* intermetallic V4Ir in C2/m: MACE-MPA-0 (machine-learned potential) formation energy per atom -0.31 eV atom⁻¹
* zirconium titanium hafnium nitride (ZrTi4HfN6) in P3m1: PET-OMAD-S (machine-learned potential) formation energy per atom -1.93 eV atom⁻¹
* calcium lanthanum magnesium arsenide (CaLaMg4As4) in C2/m: HSE06 (remark: doubtful: it includes the strain energy of another functional's geometry) formation energy per atom -1.08 eV atom⁻¹
* Zr2PtS2Se4 in P3m1: LDA (remark: doubtful: it includes the strain energy of another functional's geometry) formation energy per atom -1.07 eV atom⁻¹
* KHI2 in R-3m: PBEsol formation energy per atom -0.88 eV atom⁻¹
* silver metagermanate (Ag2GeO3) in P2_12_12_1: SevenNet-0 (machine-learned potential) formation energy per atom -0.89 eV atom⁻¹
* Pb3Si2C3 in Fmm2: r2SCAN+SOC formation energy per atom 0.74 eV atom⁻¹
* InGa3As3Sb in Pm: PBEsol formation energy per atom -0.20 eV atom⁻¹
* scandium cadmium silicide (Sc2CdSi2) in P4/mbm: PET-OMAD-S (machine-learned potential) formation energy per atom -0.69 eV atom⁻¹
* Ga3AlN2As2 in Cm: HSE06 formation energy per atom -0.30 eV atom⁻¹
* ZrNbVN3 in P-3m1: HSE06 (remark: doubtful: it includes the strain energy of another functional's geometry) formation energy per atom -1.28 eV atom⁻¹
* ordered Hf0.8Zr0.2 in I4/m: PBEsol formation energy per atom 0.06 eV atom⁻¹
* cesium cadmium zirconium oxide (Cs2CdZrO4) in I-4: r²SCAN formation energy per atom -2.25 eV atom⁻¹
* Cs2AuCuSe2 in C2/m: SevenNet-0 (machine-learned potential) formation energy per atom -0.77 eV atom⁻¹
* lithium strontium phosphide (LiSrP) in P4/nmm: GAM formation energy per atom -0.55 eV atom⁻¹
* copper arsenide (Cu2As) in P4/nmm: PBEsol formation energy per atom 0.01 eV atom⁻¹
* magnesium cadmium zinc oxide (MgCd2ZnO4) in Pm: PBEsol formation energy per atom -1.53 eV atom⁻¹
* geikielite (MgTiO3) in R-3: LDA (remark: doubtful: it includes the strain energy of another functional's geometry) formation energy per atom -3.33 eV atom⁻¹; vs measured: formation enthalpy = -1572.6 kJ/mol (trigonal, 298 K)
* intermetallic Zr6FeIn2 in P-62m: r²SCAN formation energy per atom -0.24 eV atom⁻¹
* tantalum vanadium silicide (TaVSi) in Imma: MACE-MPA-0 (machine-learned potential) formation energy per atom -0.48 eV atom⁻¹
* intermetallic SrCa4Mg in P4/mmm: SevenNet-0 (machine-learned potential) formation energy per atom -0.01 eV atom⁻¹
* Zr2AgAl3 in R-3m: r²SCAN formation energy per atom -0.50 eV atom⁻¹
* intermetallic Pd2RhAl in P4/mmm: PBEsol formation energy per atom -0.51 eV atom⁻¹
* AgTi in P-6m2: TM (remark: doubtful: it includes the strain energy of another functional's geometry) formation energy per atom 0.05 eV atom⁻¹; vs measured: AgTi (P4/nmm): formation enthalpy = -3.199 kJ/mol (powder, direct synthesis calorimetry)